Calculated properties

compound; space group; system; method; volume [Å^3/atom]; experiment
cubic K2 O6 Ru1 Zr1; Fm-3m, No. 225; -; TM; 12.9; -
antiperovskite Mn4N; Pm-3m; -; r2SCAN meta-GGA; 12.6; volume = 11.57 Å³/atom (diffraction)
orthorhombic B4 Nb2 Ti1; Immm, No. 71; -; HSEsol; 9.9; -
tetragonal As1 Be1 Na1; P4/nmm, No. 129; -; r²SCAN-L; 17.0; As1 Be1 Na1 (P63/mmc): volume = 18.85 Å³/atom (diffraction)
orthorhombic Au1 Ga1 S1 Te1; I2₁2₁2₁, No. 24; -; HISS; 25.3; -
TaNbCrRu; P4mm; -; HSE06 hybrid DFT; 15.0; -
NbPdZn2; P4/mmm; -; HSE06 hybrid DFT; 15.1; -
tetragonal Ca1 Cs1 P1; P4/nmm, No. 129; -; optB88-vdW; 34.3; -
BeZnS2; P-4m2; -1.5% uniaxial strain along [001]; r2SCAN meta-GGA; 16.8; -
K2PbSb2; Ibam; -; DFT (PBEsol); 40.7; -
TaNiGa; F-43m; +1% biaxial strain in the (001) plane; MS-PBEl; 15.5; -
orthorhombic Mg1 S2; Pnnm, No. 58; -; DFT (PBEsol); 19.1; -
tetragonal Al2 Au3 Sc1; P4/mmm, No. 123; -; DFT-LDA; 16.5; -
Mg2SiO4; Fd-3m; -; SCAN; 9.3; volume = 9.36 Å³/atom (diffraction)
trigonal As2 Ca1 Ni2; P-3m1, No. 164; -; r²SCAN+SOC; 17.9; -
orthorhombic In1 K1 Se4 Ta1 Tl1; I222, No. 23; -; r²SCAN+D3(BJ)-ATM; 30.6; -
cubic Rh1 Si1 V6; Pm-3, No. 200; -; r2SCAN meta-GGA; 13.1; -
cubic Be1 F6 Na1 Rb2; Fm-3m, No. 225; -; PET-MAD-S 1.6 (machine-learned potential); 13.5; -
trigonal calcium nitride (Ca₃N₂); P-3m1, No. 164; -; HSE06 hybrid DFT; 17.2; -
cubic Al1 Ca1 F6; Fm-3m, No. 225; -; vdW-DF-cx; 16.9; -
cubic Mg1 Rh4 Sc1; F-43m, No. 216; -; DFT (PBEsol); 15.7; -
Ti3Ge2Si4; C222; -; r2SCAN meta-GGA; 14.6; -
tungstenite (tungsten disulphide); P6₃/mmc, No. 194; -; PET-OMAD-S+D3(BJ) (machine-learned potential); 16.5; volume = 17.68 Å³/atom (diffraction)
tetragonal beryllia (BeO); I4/m, No. 87; biaxial ε∥ = +1.5%, (001) plane; DFT (PBEsol); 8.2; unstrained BeO (P63mc): volume = 6.90 Å³/atom (diffraction)
tetragonal Cu1 Ti1 W1; P4/nmm, No. 129; biaxial ε∥ = +3.6%, (110) plane; EAM (force field); 16.1; -
orthorhombic Co1 Ni1 Si2; Pmc2₁, No. 26; -; MACE-MPA-0 (machine-learned potential); 11.9; -
rhombohedral Al2 Cu1 Li1 O4; R-3m, No. 166; (1,1) superlattice; MACE-MPA-0 (machine-learned potential); 10.1; -
trigonal C6 Nb1 Ti5; P-3m1, No. 164; -; r²SCAN+SOC; 10.3; -
CaZn2SiAs; I4mm; -; TM; 18.5; -
Ti2SiGe; P2/m; -; PET-OMAD-S (machine-learned potential); 14.8; -
orthorhombic S4 Sc2 Ti1; Cmmm, No. 65; -; r²SCAN-L; 19.0; -
monoclinic zirconium triselenide (ZrSe₃); P2₁/m, No. 11; uniaxial [010] strain of -2%; optPBE-vdW; 24.9; unstrained ZrSe3 (P21/m): volume = 23.89 Å³/atom (diffraction)